Computed values

Compound & Space group & Case & lab value & Theory & Remark & Result \\
\hline
Ca$_{24}$Ru$_5$VO$_{36}$ & P-3 & - & - & HSE06 hybrid DFT & the magnetic order is undecided & magnetization M 0.05 Bohr magnetons per atom \\
BaLaGaO$_4$ & P2$_1$2$_1$2$_1$ & - & - & r2SCAN+rVV10 & - & ρ 6.39 g/cc; energy above the lowest-energy combination of other phases -22 meV/atom; E$_{coh}$ 6.01 eV atom⁻¹ \\
ZrTa$_2$Al$_4$ & I4/mmm & - & - & r2SCAN, from the Fermi surface & - & mean intraband plasma frequency 2.24 eV \\
BaSrZrSnO$_6$ & F-43m & - & - & PBE0 & - & magnetization M 0.00 Bohr magnetons per atom \\
Hf$_3$Ge & P4$_2$/n & - & band gap 0 eV (metallic, no gap) & r2SCAN+rVV10 & - & calculated VBM–CBM gap 0.00 eV \\
ZrMnGe$_2$ & P1 & spin polarization neglected & - & r2SCAN meta-GGA & - & V/N 15.5 Å³/atom \\
KLaCr$_2$O$_8$ & P2$_1$/c & - & - & r2SCAN+U & - & B$_0$ 42 GPa \\
PrSc$_{15}$In$_{16}$S$_{48}$ & P1 & - & - & HSE06+D3 & - & heat of formation -1.42 eV atom⁻¹ \\
Al$_2$SbP & I-42d & Cu in an interstitial position ($\mathrm{Cu_{i}}$) & - & r2SCAN, against HSE06's band edges & - & donor ionization energy ΔE$_D$ from the conduction band edge 0.21 eV; defect acceptor level above the valence band edge 1.71 eV; deepest defect transition level, from the nearer of the VBM and CBM 0.21 eV \\
CaHgO2 & R-3m & - & - & HSE06 hybrid DFT & - & calculated VBM–CBM gap 3.90 eV \\
CuC2N3 & Cmcm & interstitial Zn & - & the study of a defect in DD-RSH-CAM (with r2SCAN+rVV10's lattice and size correction) & - & donor ionisation energy E$_C$ − E$_D$ calculated with DD-RSH-CAM 1.84 eV; defect acceptor ionization energy E$_A$ − E$_V$ from DD-RSH-CAM 4.70 eV; deepest defect level from the nearest band edge (DD-RSH-CAM) 1.87 eV \\
KSb$_2$Se$_4$ & P-1 & neutral Se monovacancy ($\mathrm{V_{Se}}$) & - & r2SCAN+rVV10 & - & change in net magnetic moment per vacancy 0.00 μB \\
ZnZrN$_2$ & I4$_1$/amd & - & - & r2SCAN+rVV10 & - & V/N 11.5 Å³/atom \\
Ga$_2$Ti$_2$O$_7$(120) & P2$_1$/c & - & - & r2SCAN meta-GGA & - & γ$_{surf}$ 0.95 J/m² \\
Nb$_2$AuAl$_3$(10-13) & P6$_3$/mmc & - & - & r2SCAN meta-GGA & - & γ$_{surf}$ 2.13 J/m² \\
Ta$_6$ReAu & Pm-3 & - & - & r2SCAN+rVV10 & - & heat of formation -0.19 eV atom⁻¹ \\
ZrTe$_2$S(10-3) & P2$_1$/m & - & - & rev-vdW-DF2 & - & work function 4.87 eV \\
LuInO$_3$ & P6$_3$cm & - & density 8.3 g/cm³ & r2SCAN meta-GGA & - & ρ 8.29 g/cc; energy above the lowest-energy combination of other phases 33 meV/atom; E$_{coh}$ 5.87 eV atom⁻¹ \\
Tc$_3$Ni$_9$Ga$_3$Al & P4/mmm & - & - & r2SCAN meta-GGA & - & ρ 9.13 g/cc; energy above the lowest-energy combination of other phases 172 meV/atom; E$_{coh}$ 4.69 eV atom⁻¹; DOS(E$_F$) 0.65 per eV per atom \\
BaW2O6 & Pnnm & - & - & HSE06 hybrid DFT & - & V/N 13.7 Å³/atom \\
Cr$_3$N$_2$ & R-3c & - & - & r2SCAN meta-GGA & - & rigidity modulus 116 GPa; Young's modulus 288 GPa \\
Ca$_2$Zn$_{12}$Al$_5$ & R-3m & - & - & r2SCAN meta-GGA & - & V/N 16.4 Å³/atom \\
Zr$_2$TcAu & P4/mmm & - & - & r2SCAN meta-GGA & - & magnetization M 0.00 Bohr magnetons per atom \\
BaLaGa$_3$O$_7$(010) & Cmm2 & - & - & r2SCAN meta-GGA & - & γ$_{surf}$ 1.27 J/m² \\